Computed values

At the HSE06@PBE level, tetragonal perovskite strontium hafnate shows a theoretical lowest direct band-gap energy E_dir of 6.021 eV. When SrHfO3 (Pnma) is measured, the band gap is 6.1 eV (film, spectroscopic ellipsometry). At the DFT-LDA level, tetragonal lead metastannate (PbSnO3) (P4mm) shows a relative energy E_rel (reference: Pm-3m structure) of -21.59 meV atom⁻¹. According to mBJ, orthorhombic vanadium monoselenide (VSe) (Cmcm) (at 4 GPa) has a magnetic moment of 0.0 Bohr magnetons per atom. At the DFT (PBE) level, Heusler TiCo2Sn (Fm-3m) (remark: doubtful) shows a ΔHf of -0.4 eV/atom. When it is measured, the formation enthalpy is -154 kJ/mol (powder, 298 K, high-temperature direct synthesis calorimetry). At the SevenNet-0 (machine-learned potential) level, rhombohedral Ba2OTe (R-3m) (+0.75% biaxial strain in the (11-20) plane) shows an energy relative to the unstrained structure of -0.038 meV atom⁻¹ and an average in-plane stress (σxx + σyy)/2 (tensile > 0) of -0.025 GPa. According to r2SCAN+D3(BJ), In4Se3S (R3m) (-2.4% biaxial strain in the (0001) plane, other dimensions held) (remark: doubtful: it includes the strain energy of another functional's geometry) has an energy relative to the unstrained structure of 9.204 meV atom⁻¹. According to DFT (PBEsol), tetragonal ordered Ga0.5Al0.5N (P4/mmm) (on the lattice of ScAlN2) has a bulk modulus B of 147 GPa. At the r2SCAN meta-GGA level, Ti2CdP2 (P4mm) (at 10 GPa) shows a density of electronic states g(E) within roughly 0.2 eV on either side of the Fermi level of 0.777 states/eV per atom. According to r2SCAN+D3(BJ), trigonal Hf2ZrS6 (P-3m1) (+1.5% uniaxial strain along [1-100]) has an energy relative to the unstrained structure of 2.198 meV atom⁻¹ and a uniaxial stress (tension positive) of 2.083 GPa. At the MACE-MPA-0 (machine-learned potential) level, cubic MnAg2Sn (Fm-3m) (on the lattice of MnRh2Sn) shows a c11 of 178.5 GPa, a c12 of 230.5 GPa and a c44 of 104.8 GPa. According to PBE+D3, 21R-silicon carbide (R3m) (+1% biaxial strain in the (11-20) plane) has a hole conductivity effective mass (directional harmonic mean) of 0.689 m₀, an energy relative to the unstrained structure of 3.591 meV atom⁻¹ and an average in-plane stress (σxx + σyy)/2 (tensile > 0) of 5.349 GPa. Experimentally, unstrained SiC (phase not stated) has a hole mass of 1 m_e (mean value). At the DFT (PBEsol) level, a two-dimensional crystal of Zn2In2O5 (on the lattice of Cd2In2O5) shows an ionisation energy of 7.6 eV. According to PET-OMat-S (machine-learned potential), C54 titanium disilicide (-2% biaxial strain in the (001) plane) has a volume per atom of 14 A^3/atom. As measured, unstrained TiSi2 (Fddd) has a volume of 14.14 Å³/atom (diffraction). At the PBE+D3(BJ) level, tetragonal CdGeS2 (I4/mcm) (+2.25% uniaxial strain along [001], other dimensions held) shows a N(EF) of 0.372 states/eV per atom, an energy relative to the unstrained structure of 3.998 meV atom⁻¹ and a uniaxial stress (tension positive) of 2.298 GPa. According to DFT (PBE), tetragonal Li2SrTa2O7 (I4/mmm) has a hole conductivity effective mass (directional harmonic mean) of 1.498 m₀. According to DFT (PBEsol), TaVS5 (Pm) (at 12 GPa) has a density of electronic states g(E) within roughly 0.2 eV on either side of the Fermi level of 0.594 states/eV per atom. According to RPBE, simple cubic tin (at 0.5 GPa) has a bulk modulus B of 47 GPa. Measurements on Sn (I41/amd) at ambient pressure find a bulk modulus of 52.9 GPa. At the MEAM (force field) level, hcp Mg (P63/mmc) (-1.2% biaxial strain in the (11-20) plane) shows a minimum optical phonon frequency ω_min at the Γ point (imaginary modes negative) of 140.8 1/cm. According to DFT-LDA, rhombohedral RuNi (R-3m) has a ΔHf of 0.2 eV/atom. According to DFT (PBEsol), orthorhombic ordered Ba0.5Sr0.5RuO3 (Amm2) (+0.5% biaxial strain in the (010) plane) has a unit cell dimension a of 7.491 Å, a lattice parameter b of 3.235 Å, a unit-cell edge length c of 10.35 Å, a ρ of 6.926 g cm⁻³, a mean NN distance of 2.111 Å and a shortest Ru–X distance (X in the first shell) of 1.938 Å. At the DFT (PBE) level, tetragonal scandium niobate (ScNbO4) (P-4m2) (at 15 GPa) shows a unit cell dimension a of 3.452 Å, a unit-cell edge length c of 5.059 Å, a ρ of 5.560 g cm⁻³, a mean NN distance of 2.001 Å, a shortest Sc–X distance (X in the first shell) of 2.033 Å and a maximum first-shell Sc–neighbour separation r_max of 2.033 Å. According to DFT (PBEsol), Pd4S5F3 (Imm2) (at 6 GPa) has a density of electronic states g(E) within roughly 0.4 eV on either side of the Fermi level of 0.632 states/eV per atom. At the r2SCAN meta-GGA level, LaSi2 (P4132) shows a density of electronic states g(E) within roughly 0.4 eV on either side of the Fermi level of 0.681 states/eV per atom. According to r2SCAN meta-GGA, tetragonal PbSrTa2O6 (P4/mmm) (-0.75% biaxial strain in the (110) plane) has an out-of-plane strain normal to (110) of 0.870 %. According to MEAM (force field), L10 NiFe (+2.4% biaxial strain in the (001) plane) has a volume per atom of 12 A^3/atom. Experiment gives unstrained NiFe (P4/mmm) a volume of 11.49 Å³/atom (diffraction). At the DFT (PBE) level, cubic Fe21Pt2C6 (Fm-3m) shows a ΔHf of 0.0 eV/atom. According to HSE06@PBE, tetragonal ordered Ba0.5Sr0.5ZrO3 (P4/mmm) (+2% biaxial strain in the (001) plane) has a theoretical band-gap energy of 4.9 eV. According to DFT (PBE), tetragonal KInSe2 (I-42d) (remark: without LO-TO splitting) has a top zone-centre optical mode of 209 1/cm. According to PET-OMAD-S (machine-learned potential), tetragonal WTi2 (I4/mmm) (-1.5% biaxial strain in the (001) plane) has an energy relative to the unstrained structure of 2.761 meV atom⁻¹ and an average in-plane stress (σxx + σyy)/2 (tensile > 0) of -1.901 GPa. According to DFT (PBEsol), monoclinic Hf2N2O (Cm) (+6.75% shear strain between [010] and [100]) (remark: doubtful) has a hole conductivity effective mass (directional harmonic mean) of 1.167 m₀. At the PBE+D3 level, orthorhombic PbHgSSe (Pmm2) (at 6 GPa) shows a volume per atom of 23 A^3/atom. At the PET-OMat-S (machine-learned potential) level, rhombohedral LaNdBi2 (R-3m) (+3% biaxial strain in the (0001) plane) shows an energy relative to the unstrained structure of 10.84 meV atom⁻¹ and an average in-plane stress (σxx + σyy)/2 (tensile > 0) of 1.643 GPa.